Computed values

rhombohedral ordered Sn0.25Ge0.75S [#166] by DFT-r2SCAN -> ΔE_f -0.20 eV atom⁻¹
tetragonal Ta2NbGe2 [#127] by rev-vdW-DF2 (remark: doubtful: it includes the strain energy of another functional's geometry) -> ΔE_f -0.22 eV atom⁻¹
monoclinic Ru7Si2O12 [#15] by vdW-DF-cx (remark: doubtful: it includes the strain energy of another functional's geometry) -> ΔE_f -0.97 eV atom⁻¹
tetragonal Co4IrAl5 [#123] by DFT-r2SCAN (remark: doubtful: the cells may be in different spin or electronic states, so their differences needn't come from the stated change) -> ΔE_f -0.67 eV atom⁻¹
trigonal MgInCoCl6 [#149] by DFT-r2SCAN -> ΔE_f -1.29 eV atom⁻¹
orthorhombic AuSbS2 [#62] by MACE-MPA-0+D3(BJ) (machine-learned potential) -> ΔE_f -0.12 eV atom⁻¹
tetragonal Cu2NiSn [#123] by LAK (remark: doubtful: it includes the strain energy of another functional's geometry) -> ΔE_f 0.08 eV atom⁻¹; vs expt.: Cu2NiSn (alloy, Fm-3m): formation enthalpy = -56.39 kJ/mol (298 K, tin solution drop calorimetry)
tetragonal SrCaTi2O6 [#121] by DFT-r2SCAN (remark: doubtful: two programs disagree under PBEsol) -> ΔE_f -3.48 eV atom⁻¹
cubic CoIr3Ga4 [#229] by DFT-PBEsol -> ΔE_f -0.37 eV atom⁻¹
tetragonal CuFe2CoNi [#99] by DFT-HSE06 (remark: doubtful: it includes the strain energy of another functional's geometry) -> ΔE_f -0.01 eV atom⁻¹
orthorhombic AlNbF8 [#38] by SevenNet-0 (machine-learned potential) -> ΔE_f -3.07 eV atom⁻¹
Nb4V4Ru4Al3Ga [P-43m] by DFT-PBEsol -> ΔE_f -0.32 eV atom⁻¹
rhombohedral IrCo2Ni2Si10 [#160] by MACE-MPA-0 (machine-learned potential) -> ΔE_f -0.44 eV atom⁻¹
monoclinic Ca4Ir2Rh2AlGa [#5] by optPBE-vdW (remark: doubtful: it includes the strain energy of another functional's geometry) -> ΔE_f -0.67 eV atom⁻¹
BaCuSeF [P4/nmm] by r2SCAN+D3(BJ) -> ΔE_f -2.24 eV atom⁻¹
orthorhombic WCrPt6 [#25] by PET-OMat-S (machine-learned potential) -> ΔE_f -0.25 eV atom⁻¹
tetragonal Hf3V2C3N2 [#139] by DFT-HSE06 -> ΔE_f -1.08 eV atom⁻¹
tetragonal Co2WSi3 [#115] by PET-OMat-S (machine-learned potential) -> ΔE_f -0.32 eV atom⁻¹
rhombohedral Ba2SrRuS6 [#148] by DFT-r2SCAN (remark: doubtful: it includes the strain energy of another functional's geometry) -> ΔE_f -1.35 eV atom⁻¹
ZrHfSi [I4/mmm] by BLYP (remark: doubtful: it includes the strain energy of another functional's geometry) -> ΔE_f -0.49 eV atom⁻¹
tetragonal LaNi2C4 [#141] by DFT-r2SCAN -> ΔE_f 0.58 eV atom⁻¹
orthorhombic NaCuZrS3 [#63] by WC (remark: doubtful: it includes the strain energy of another functional's geometry) -> ΔE_f -1.33 eV atom⁻¹
monoclinic InTeCl [#12] by rev-vdW-DF2 -> ΔE_f -0.67 eV atom⁻¹
orthorhombic Pb2Zn2SeTe3 [#25] by DFT-PBEsol -> ΔE_f -0.26 eV atom⁻¹